First-principles data

Compound	Symmetry	Case	Method	Result	lab value
CdTeI	C2/m	-	r2SCAN+rVV10	density ρ 5.47 g cm⁻³; E_hull (compound itself excluded from the hull) 30 meV/atom; energy of cohesion 2.24 eV per atom	-
TiVFe6	P4/mmm	-	r²SCAN	mean atomic volume 12.2 Å³ per atom	-
SrBiO3	R3	-	r²SCAN	formation energy -1.96 eV per atom	-
Sr2CuGaO3S	P4/nmm	-	HSE06	calculated bandgap energy 2.05 eV	band gap 2.43 eV (powder, diffuse reflectance)
ordered Mg0.5Hg0.5Te	I-42d	temperature: 300	r²SCAN	highest principal lattice thermal conductivity (LTC) at 300 K from an r2SCAN phonon BTE calculation 0.82 W/mK; isotope-pure κph at T = 300 K, averaged over directions (BTE, r2SCAN) 0.81 W/mK; 4ph scattering rate Γ_4ph normalised by the total rate for heat-carrying modes at 300 K (BTE with r2SCAN force constants) 30.1 %; phonon MFP at 50% of cumulative κL at 300 K from the Boltzmann transport equation with r2SCAN 53.5 nm; phononic thermal conductivity κph parallel to the crystallographic a axis at 300 K from the BTE at the r2SCAN level 0.80 W/mK; b-axis κl at T = 300 K obtained by solving the BTE with the r²SCAN functional 0.80 W/mK	-
Mg6SeS5	C2/m	-	Boltzmann equation in the hybrid HSE06	lattice thermal conductivity anisotropy ratio κ_max/κ_min at 300 K (BTE, HSE06) 1.16; lattice thermal conductivity along the least conductive direction at 300 K (BTE, HSE06) 5.48 W/mK; mode-averaged phonon linewidth normalized by frequency at 300 K with the HSE06 hybrid functional 2.0 %; Tr(κph)/3 at 300 K at the HSE06 level 5.83 W/mK	-
Sr2NbN3	C2/c	-	r2SCAN+rVV10	shear modulus G 42 GPa; modulus of elasticity in tension 107 GPa	-
MnTi2S6	P-3m1	-	r2SCAN+U	formation energy -1.09 eV per atom	-